{"compound": "orthorhombic B₂NAs", "space_group": "Cmm2", "system": "in the B₂NP lattice", "method": "rSCAN", "DOS near EF (about ±0.2 eV) [states/eV per atom]": 0.027}
{"compound": "cubic vanadium cobalt silicide (VCoSi)", "space_group": "F4̄3m", "method": "WC", "average volume per atom [A^3/atom]": 13, "lab value": "VCoSi (Pnma): volume = 12.23 Å³/atom (293 K, diffraction)"}
{"compound": "Pb2Ag2CTe", "space_group": "P-6m2", "method": "DFT-PBEsol", "average volume per atom [A^3/atom]": 23}
{"compound": "orthorhombic Sc-Au-Zn compound ScAuZn", "space_group": "Cmcm", "method": "PET-OMat-S (machine-learned potential)", "remark": "without LO-TO splitting", "highest optical phonon frequency at Γ [1/cm]": 204}
{"compound": "trigonal indium aluminum antimonide (InAlSb₂)", "space_group": "P3m1", "system": "under biaxial strain of +0.5% in the (0001) plane", "method": "DFT-PBEsol", "strain energy [meV atom⁻¹]": 0.507, "mean in-plane stress σ∥ (positive = tensile) [GPa]": 0.510}
{"compound": "TaSTe", "space_group": "P-6m2", "method": "PBE+D3(BJ)", "average volume per atom [A^3/atom]": 21}
{"compound": "CsCl-type LaZn", "space_group": "Pm3̄m", "method": "PBE+D3", "calculated energy gap [eV]": 0.0, "lab value": "band gap = 0 eV (B2, a metal, no gap)"}
{"compound": "cubic Ir-Al compound IrAl", "space_group": "Pm3̄m", "system": "in the NiAl lattice", "method": "PET-OMat-S (machine-learned potential)", "bulk modulus K [GPa]": 410}